YNi5 (P6/mmm): calculated and measured properties

Density
- calculated, PBEsol: 8.127 g/cm³
- calculated, r²SCAN+rVV10: 8.08 g/cm³
- calculated, r2SCAN: 7.99 g/cm³
- calculated, PBE: 7.75 g/cm³
- measured: 7.76 g/cm³ (CaCu5 type, X-ray density from lattice constants)

Formation energy
- calculated, PBEsol: -0.325 eV/atom
- calculated, MACE-MPA-0 (machine-learned potential): -0.318 eV/atom
- calculated, SevenNet-l3i5 (machine-learned potential): -0.342 eV/atom
- calculated, PET-OMat-S (machine-learned potential): -0.326 eV/atom
- calculated, r2SCAN: -0.292 eV/atom
- calculated, r²SCAN+rVV10: -0.285 eV/atom
- calculated, LDA: -0.343 eV/atom
- calculated, PBE: -0.332 eV/atom
- calculated, AM05: -0.309 eV/atom
- measured: -204 kJ/mol, or -0.353 eV/atom (formation enthalpy, 298 K, aluminium solution calorimetry)
- measured: -204.6 kJ/mol, or -0.3534 eV/atom (formation enthalpy, 298 K, experimental value quoted from Pasturel et al.)

Lattice constant c
- calculated, PBEsol: 3.901 Å
- calculated, PBE: 3.961 Å
- measured: 3.975 Å (hexagonal)
- measured: 3.973 Å (D2d)
- measured: 3.961 Å (CaCu5 type)
- measured: 3.967 Å (hexagonal)